CaAg$_2$Al$_2$ (I4/mmm, No. 139) | DFT-r2SCAN | shortest Ag–Al distance 2.61 Å | shortest Ca–Ag distance 3.29 Å
MgZnMnO4 (Imma, No. 74) | r2SCAN+U | net magnetization 0.0 μB/atom
Mn$_3$PdAl$_4$ (Pmmm, No. 47) | DFT-r2SCAN | plasma frequency ω$_p$ 2.88 eV | r.m.s. Fermi speed 3.14 ×10⁵ m/s | interconnect figure of merit ρλ 20.5 ×10⁻¹⁶ Ω m² | smallest intraband plasma frequency 2.19 eV | maximum plasma frequency 3.35 eV | product of resistivity and electron mean free path along the most favourable axis 14.1 ×10⁻¹⁶ Ω m²
FrBa$_2$Co$_2$F$_9$ (R3m, No. 160) | r2SCAN+U shifted to the HSE06 gap | refractive index extrapolated to infinite wavelength 1.60 | ε$_{inf}$ 2.56 | refractive index at 589 nm 1.61 | Δn (long-wavelength limit) 0.005 | Δn at 589 nm 0.005 | Abbe no. 76
MgSO3 (R-3) | DFT-r2SCAN | electron effective mass m* 7.20 m_e
Sr$_2$MgSe$_3$ (Pnma, No. 62) | r2SCAN+rVV10 | electron effective mass m* 0.46 m_e
FrKPo$_4$ (P4/mmm, No. 123) | r2SCAN+rVV10 | mean Bader atomic volume of francium 45.8 Å^3 | mean Bader atomic volume of potassium 23.6 Å^3 | mean Bader atomic volume of polonium 46.9 Å^3
CsNd$_2$CuSe$_4$ (Cmcm, No. 63) | r2SCAN+rVV10 | hole effective mass along [100] 0.68 m_e | hole effective mass along c 1.9 m_e | hole effective mass along the b axis 3.7 m_e
Bi$_{12}$NbO$_{20}$ (I23, No. 197) | DFT-r2SCAN | 11 component of the elastic stiffness tensor in Voigt notation 108 GPa | 12 component of the elastic stiffness tensor in Voigt notation 27.1 GPa | 44 component of the elastic stiffness tensor in Voigt notation 24.3 GPa
Bi$_2$O$_2$S (I4/mmm, No. 139) | DFT-r2SCAN | electron effective mass in the ab plane 0.18 m_e | electron effective mass m$_e$* along the c direction 0.40 m_e
Ba$_3$Pt$_2$Sb$_4$ (C2/m, No. 12) | r2SCAN+rVV10 | formation energy per atom -1.0 eV/atom
MgPd$_2$Pt (P4/mmm, No. 123) | DFT-r2SCAN | compression modulus 162 GPa
AgGa$_7$ (Fm-3m, No. 225) | DFT-r2SCAN | formation energy per atom 0.1 eV/atom
MgPd$_{14}$In (P4/mmm, No. 123) | DFT-r2SCAN | smallest palladium–palladium separation d$_{min}$ 2.77 Å | shortest Mg–Pd distance 2.78 Å | shortest Pd–In distance 2.78 Å
Ag3SbSe4 (Pmn21) | r2SCAN+rVV10 | hole effective mass along [100] 0.44 m_e | hole effective mass along the b axis 3.3 m_e | hole effective mass along c 7.4 m_e
RbRuTeO$_6$ (P312, No. 149) | DFT-r2SCAN | electron effective mass m* 2.70 m_e
C$_{20}$H$_{30}$F$_6$FeP (C2/m, No. 12) | r2SCAN+rVV10 | zz component of the Fe electric-field-gradient tensor in its principal axis system -3.50 ×10²¹ V/m² | iron electric field gradient (EFG) asymmetry parameter 0.62 | zz component of the P electric-field-gradient tensor in its principal axis system -0.46 ×10²¹ V/m² | phosphorus electric field gradient (EFG) asymmetry parameter 0.32
K3PaPu2S6 (C2/m) | r2SCAN+rVV10 | number of electrons in occupied 5f states per Pu atom 5.5 | occupied Pu 5f band center relative to the Fermi level -0.92 eV | number of electrons in occupied 3p states per S atom 4.7 | occupied S 3p band center relative to the Fermi level -3.94 eV
LaYGeCl$_2$ (P3m1, No. 156) | r2SCAN+rVV10 | formation energy relative to the convex hull 49 meV per atom | E$_{coh}$ 5.02 eV/atom | theoretical density 4.40 g/cm^3
RbLiSnSe2 (C2/m, No. 12) | r2SCAN+rVV10 | calculated SOC-corrected minimum direct gap 1.61 eV
TbMnO$_3$ (Pnma, No. 62) | DFT-HSE06 (remark: 4f moments left out) | max. abs. magnetic moment per Mn atom (within atomic spheres) 3.33 μB; vs lab value: ordered moment 3.95 μB (for Mn, the largest moment in an elliptical cycloid, at 12 K, by neutron diffraction, on a powder)
C4H10Cl2S2Zn (P21/c) | r2SCAN+rVV10 | formation energy relative to the convex hull 27 meV per atom | E$_{coh}$ 3.77 eV/atom | theoretical density 1.87 g/cm^3
LiTlNpCl$_6$ (P-31c, No. 163) | r2SCAN+U | mean Bader atomic volume of lithium 3.8 Å^3 | mean Bader atomic volume of thallium 34.0 Å^3 | mean Bader atomic volume of neptunium 18.4 Å^3 | mean Bader atomic volume of chlorine 34.3 Å^3
SrCaY2 (P4mm) | DFT-r2SCAN | mean Bader atomic volume of strontium 32.5 Å^3 | mean Bader atomic volume of calcium 30.5 Å^3 | mean Bader atomic volume of yttrium 47.3 Å^3
Pt$_3$GeBi$_2$ (Cmcm, No. 63) | DFT-r2SCAN | unscreened Drude plasma frequency ħω_p 4.31 eV | smallest principal Drude plasma energy ħω_p 4.22 eV | lowest plasmon energy ħω_pl 14.85 eV | localised surface plasmon Q factor (−ε$_1$/ε$_2$) for 633 nm light 0.67 | α$_s$ (opaque sample) 31 % | daylight transmission at 10 nm thickness 24 %
Sc4PdSnO (Cmcm) | DFT-r2SCAN | real part ε$_1$ of the complex permittivity for 633 nm light 5.4 | imaginary permittivity ε″ at 633 nm 20
H4B2O4 (P21/c) | r2SCAN+rVV10 | mean Bader atomic volume of hydrogen 1.6 Å^3 | mean Bader atomic volume of boron 5.0 Å^3 | mean Bader atomic volume of oxygen 16.8 Å^3
Ba$_2$PdPuO$_6$ (R-3, No. 148) | r2SCAN+U | magnetization 0.32 T
Pr$_2$Mn$_3$Cu$_9$As$_7$ (P-6, No. 174) | DFT-r2SCAN | absorption cross section per unit volume of a small sphere in water from 400 to 700 nm 12 μm²/μm³ | absorption cross section per unit volume of a small sphere in water from 700 to 1350 nm 2.9 μm²/μm³
Ag$_2$HgSnSe$_3$S (Cm, No. 8) | r2SCAN+rVV10 | energy separation ΔE to the next valence band 0.00 eV
WNi$_4$Pd$_3$ (I4/mmm, No. 139) | DFT-r2SCAN | number of electrons in occupied 5d states per W atom 4.9 | occupied W 5d band center relative to the Fermi level -3.69 eV | number of electrons in occupied 3d states per Ni atom 8.8 | occupied Ni 3d band center relative to the Fermi level -1.93 eV | number of electrons in occupied 4d states per Pd atom 9.3 | occupied Pd 4d band center relative to the Fermi level -3.45 eV
SrInPuCl6 (P-31c) | r2SCAN+U | E$_{VBM}$ − E$_{VBM}$(opposite spin) 0.31 eV | energy of the other spin channel's band edge above the conduction band minimum 1.64 eV